Calculated properties

PbZnS$_{2}$ (space group R$\bar{3}$m) | SevenNet-l3i5 (machine-learned potential) | volume per atom 21.4 A^3/atom
ordered Ga$_{0.75}$Al$_{0.25}$P$_{0.5}$As$_{0.5}$ (space group Pm), +0.8% biaxial strain in the (001) plane | PET-OMAD-S+D3(BJ) (machine-learned potential) | energy difference ΔE with respect to the unstrained lattice 1.271 meV/atom | avg. in-plane stress (+ = tension) 1.224 GPa
Na$_{3}$Cl$_{2}$Br (space group I4/mmm), +3% biaxial strain in the (110) plane, other dimensions held | SevenNet-0 (machine-learned potential) | energy difference ΔE with respect to the unstrained lattice 6.614 meV/atom | avg. in-plane stress (+ = tension) 1.315 GPa
RbSn$_{2}$P$_{3}$O$_{12}$ (space group R$\bar{3}$) | MACE-MPA-0 (machine-learned potential) | heat of formation -2.26 eV/atom
WSeS, sheet | PBEsol+SOC | direction-averaged hole mass m$_{h}$ (harmonic mean) 0.350 m0
FeCu$_{4}$ (space group R$\bar{3}$m) | MACE-MPA-0 (machine-learned potential) | volume per atom 12.0 A^3/atom
Ca2NiSi2O7 (space group P-421m) | PBE+U | volume per atom 13.1 A^3/atom
ordered SnS$_{0.125}$Te$_{0.875}$ (space group Pmmm) | LDA | calculated bandgap energy 0.00 eV
VNbC$_{2}$ (space group P$\bar{6}$m2), -2% biaxial strain in the (0001) plane | GGA-PBEsol | density of states within about 0.2 eV of the Fermi energy 0.556 states/eV per atom | ⟨v$_{F}$⟩ 3.722 10⁵ m/s | energy difference ΔE with respect to the unstrained lattice 12.88 meV/atom | avg. in-plane stress (+ = tension) -10.13 GPa
ilmenite-type magnesium metastannate (space group R$\bar{3}$), at 3 GPa | HSE06@PBE | calculated bandgap energy 4.50 eV; vs measured: MgSnO3 (phase not stated): optical gap = 3.38 eV (film, direct allowed, spray-deposited from 1:1 Mg:Sn solution, annealed at 500 C, Tauc plot)
Ni$_{2}$MnIn (space group Fm$\bar{3}$m) | GGA-PBEsol | total magnetic moment per atom 1.06 μB per atom; vs measured: saturation moment per atom = 1.1 μB (powder, ground-state spontaneous magnetisation)
ordered Ga$_{0.5}$Al$_{0.5}$As$_{0.5}$Sb$_{0.5}$ (space group Pmm2), -3% biaxial strain in the (001) plane | SevenNet-0+D3(BJ) (machine-learned potential) (remark: without LO-TO splitting) | highest-frequency Γ mode without LO–TO splitting 323 cm^-1